Simulation summary

## tetragonal TaNbRu6 (P4/mmm)
PBEsol results
density of states within about 0.2 eV of the Fermi level: 1.133 states/eV per atom
shear modulus (Hill average): 147.2 GPa
Young's modulus (Hill average): 380.0 GPa
elastic constant C11: 437.7 GPa
elastic constant C12: 225.8 GPa
elastic constant C13: 239.6 GPa

## trigonal TaVSn2S6TeSe (P3m1), (0001) biaxial strain, ε = +0.8%
HSEsol results
net magnetic moment: 0.1 μB per atom

## CdPbAsCl (P3m1), at 4.5 GPa
rev-vdW-DF2 results
theoretical band gap: 0.0 eV

## B2NP (R3m), -1.6% biaxial strain in the (0001) plane
LDA results
theoretical band gap: 0.0 eV

## orthorhombic KLiTa2O6 (Cmmm)
SevenNet-0 (machine-learned potential) results
lowest optical phonon at the zone centre (negative if imaginary): -228.3 cm⁻¹

## TaNb3Co8 (P3m1), spins alternating (11-20) planes
vdW-DF results
remark: doubtful: it includes the strain energy of another functional's geometry
energy relative to the ferromagnetic start: 1.04 meV per Co atom

## PtPd (I41/amd), +3.6% shear strain between [001] and [110]
r2SCAN+rVV10 results
density of states within about 0.2 eV of the Fermi level: 1.850 states/eV per atom
mean Fermi velocity: 2.741 10⁵ m/s

## trigonal VZrCN (P3m1)
PBEsol results
theoretical band gap: 0.0 eV

## 3C-silicon carbide (F-43m), (111) biaxial strain, ε = -1%
PET-OMat-S (machine-learned potential) results
volume: 10 Å³ per atom
measured: unstrained SiC (F-43m): volume 10.35 Å³/atom (diffraction)

## rhombohedral LiAgH2 (R-3m)
HSE06@PBE results
theoretical band gap: 1.0 eV

## SnGeBi4Te8, 2D sheet
LDA results
ionization potential: 5.1 eV

## tetragonal LaBiAl2O6 (I-42m), at 1.5 GPa
SCAN results
volume: 11 Å³ per atom

## SnSi2N4 (P21/m)
optB88-vdW results
volume: 13 Å³ per atom

## hexagonal TiHfSi (P63/mmc), (0001) biaxial strain, ε = +2.4%
PET-OMAD-S (machine-learned potential) results
remark: without LO-TO splitting
highest zone-center phonon frequency: 310 cm⁻¹

## trigonal GeSi2 (P3m1)
LDA results
formation energy: 0.0 eV per atom

## rhombohedral BaMgTi2O6 (R3m)
PBEsol results
density: 4.778 g/cm³
mean distance to the nearest neighbour: 1.957 Å
lattice constant a: 5.520 Å
lattice constant c: 13.96 Å
mean distance from the Mg site to its 12 nearest neighbours: 2.732 Å

## trigonal lanthanum titanium trioxide (LaTiO3) (P-3m1), at 10 GPa
PBE results
change in volume: -7.487 %

## trigonal platinum ditelluride (PtTe2) (P-3m1)
rev-vdW-DF2 results
density of states within about 0.2 eV of the Fermi level: 0.429 states/eV per atom

## Cr7MoN8 (Cm), +1.5% biaxial strain in the (001) plane
PBE results
remark: doubtful
longest distance from Mo to its first shell of neighbours: 2.161 Å
strain normal to the (001) plane: -0.951 %

## tetragonal CoPtNi2Al4 (I4/mmm)
SevenNet-l3i5 (machine-learned potential) results
remark: without LO-TO splitting
highest zone-center phonon frequency: 362 cm⁻¹

## LiNbS3 (C2/m), at 16 GPa
optB86b-vdW results
remark: doubtful: it includes the strain energy of another functional's geometry
enthalpy relative to the R-3c structure: -196.9 meV/atom

## TaWMo2S8 (P3m1), on the lattice of TaWMo2Se8
rev-vdW-DF2 results
mean distance to the nearest neighbour: 2.463 Å
mean distance from the S site to its 3 nearest neighbours: 2.463 Å

## RhAsF (P3m1), at 2 GPa
LDA results
density of states within about 0.2 eV of the Fermi level: 0.832 states/eV per atom
mean Fermi velocity: 2.457 10⁵ m/s

## GeSi3O8 (C2), +2.4% biaxial strain in the (001) plane
PET-OMAD-S (machine-learned potential) results
volume: 15 Å³ per atom